Simulation summary

Compound, Space group, System, Method, Remark, Result, observed
S3Se5W4, Cm, -, DFT (PBEsol), doubtful, me* 0.49 m₀, -
IrMn3RhSe8, Cm, at 4 GPa, MACE-MPA-0 (machine-learned potential), not the ground state, V/N 19.6 Å³/atom, -
Ba2HgNRu, P4/mmm, -, DFT (r2SCAN), -, formation energy -0.49 eV/atom, -
MgMnSe2, P4/mmm, at 2.5 GPa, DFT-LDA, not the ground state, average DOS within approximately ±0.4 eV of the Fermi level 0.432 states/eV per atom; near-EF spin polarization -22.64 %; largest local spin magnetic moment μ_spin 3.843 μ_B; magnetocrystalline anisotropy K per atom (K > 0 for an easy axis) -0.018 meV/atom; Ku -0.163 MJ/m³; orbital magnetic moment of the most magnetic element 0.029 μ_B, -
Ga6SSe5, P3m1, -, rSCAN, -, computed band gap Eg 1.44 eV, -
SSe2, P1, -2.4% biaxial strain in the (001) plane, r²SCAN+D3(BJ), doubtful, orientationally averaged effective hole mass (harmonic average) 0.942 m₀, -
Cd4MgS8Zn3, P3m1, +0.8% uniaxial strain along [0001], hybrid DFT (HSE06), -, computed band gap Eg 2.34 eV, -
MnNi2, Pnma, on the lattice of MnPd2, DFT (PBEsol), -, ⟨dNN⟩ 2.619 Å; mean distance between the nickel site and the 12 closest atoms 2.713 Å, -
In4NiPd, P4/mmm, -, DFT (r2SCAN), -, volumetric mass density 8.361 g/cm³; ⟨dNN⟩ 2.697 Å; cell length a 4.435 Å; unit cell dimension c 6.305 Å; mean distance between the nickel site and the 8 closest atoms 2.685 Å, -
CsO3RbSn2, R-3m, +3.6% shear strain between [1-100] and [0001], DFT-LDA, -, orientationally averaged effective hole mass (harmonic average) 0.163 m₀; energy difference ΔE with respect to the unstrained lattice 1.619 meV/atom; shearing stress 0.637 GPa, -
SrMg2Au2Al2, R-3m, -, optB88-vdW, -, average DOS within approximately ±0.2 eV of the Fermi level 0.528 states/eV per atom, -
Fe3Mn5, Cmmm, -, MEAM (force field), -, V/N 12.2 Å³/atom, -
HgMg5SSe5, R3, -, hybrid DFT (HSE06), -, V/N 26.1 Å³/atom, -
Lu2MoW, P4mm, -, DFT (r2SCAN), -, volumetric mass density 12.13 g/cm³; ⟨dNN⟩ 2.841 Å; cell length a 3.281 Å; unit cell dimension c 8.011 Å; mean distance between the lutetium site and the 13 closest atoms 3.316 Å, -
SSeW3, Cmcm, -, PET-OMAD-S (machine-learned potential), doubtful: it includes the strain energy of another functional's geometry, formation energy -0.03 eV/atom, -
K2PdSe2, Cmc21, -, DFT (PBEsol), -, B0 30 GPa, -
HfZrSi4C6, Cm, -, QSGW, -, computed band gap Eg 1.24 eV, -
Cu2Se3Si, Cc, -1.6% biaxial strain in the (010) plane, DFT (PBEsol), -, me* 0.07 m₀, -
Br6CsI, C2/m, -, LAK, doubtful, me* 0.39 m₀, -
C7H7ClO4, P-1, -, SevenNet-0+D3(BJ) (machine-learned potential), -, formation energy -0.60 eV/atom, -
Ag2Al2GeTa, I4/mmm, -, hybrid DFT (HSE06), -, formation energy -0.01 eV/atom, -
CoNi, Pmma, at 20 GPa, DFT (r2SCAN), -, average DOS within approximately ±0.2 eV of the Fermi level 0.650 states/eV per atom; Fermi velocity averaged over the Fermi surface 3.836 10⁵ m/s; near-EF spin polarization -61.56 %; largest local spin magnetic moment μ_spin 1.958 μ_B; orbital magnetic moment of the most magnetic element 0.069 μ_B, "CoNi (alloy, Fm-3m) at ambient pressure: ordered moment = 1.8 μB (for Co, neutron diffuse scattering)"
MgFeO2, P4/mmm, -, MACE-MPA-0 (machine-learned potential), -, V/N 10.6 Å³/atom, -
Co5Hg, Cmmm, -, DFT (r2SCAN), -, lowest q = 0 optical phonon frequency ν_opt (minus sign if imaginary) 98.60 cm-1, -
AsGdO4, I41/a, -, DFT (PBEsol), -, me* 4.25 m₀, -
Ba3O2P2S6, P-3m1, -, MACE-MPA-0 (machine-learned potential), -, shear modulus (VRH average) 10.58 GPa; Hill Young's modulus EH 28.74 GPa; elastic stiffness coefficient c11 40.92 GPa; elastic stiffness coefficient c12 29.26 GPa; elastic stiffness coefficient c13 22.61 GPa; elastic stiffness coefficient c33 81.80 GPa, -
Co4Ga2MnV, R-3m, -1.5% biaxial strain in the (0001) plane, PET-OMat-S (machine-learned potential), -, V/N 11.7 Å³/atom, -
GeO4Si, I41md, -3% biaxial strain in the (001) plane, DFT (r2SCAN), -, total (electronic + ionic) dielectric constant 10.8, -
K3TaSeTe3, R3m, -0.5% uniaxial strain along [0001], DFT (PBEsol), -, computed smallest direct gap 1.265 eV, -
Gd2GeNi8Sn, Immm, -, hybrid DFT (HSE06), doubtful: it includes the strain energy of another functional's geometry, formation energy -0.39 eV/atom, -
CoMnPtTi, Pmmm, -, MACE-MPA-0 (machine-learned potential), without LO-TO splitting, highest-frequency Γ mode without LO–TO splitting 273 cm-1, -
CuPt8, I4/mmm, -, BLYP, -, average DOS within approximately ±0.2 eV of the Fermi level 1.465 states/eV per atom, -